First-principles data

r2SCAN meta-GGA run on TiIrAu in No. 63 finished: Ir-site V_zz = -10.9 ×10²¹ V/m², EFG asymmetry (Ir) = 0.52
PBE0 run on D022 VPt3 finished: formation energy per atom = -0.59 eV atom⁻¹; vs expt.: formation enthalpy = -110 kJ/mol, or -0.284 eV/atom (direct synthesis calorimetry at 1473 K)